First-principles data

Compound	Space group	Case	measured	Theory	Volume [Å³ per atom]
NbC	P-6m2	-	NbC (Fm-3m): volume 11.16 Å³/atom (diffraction)	PBEsol	11.3
nitratine (NaNO3)	R-3c	-	volume 12.48 Å³/atom (293 K, diffraction)	SevenNet-0 (machine-learned potential)	13.0
platinum(II) sulfide	P4₂/mmc	-3% biaxial strain in the (001) plane	unstrained PtS (P42/mmc): volume 18.36 Å³/atom (diffraction)	PET-OMat-S (machine-learned potential)	18.4
MoP	P-6m2	at 4 GPa	MoP (P-6m2) at ambient pressure: volume 14.35 Å³/atom (diffraction)	r2SCAN	14.2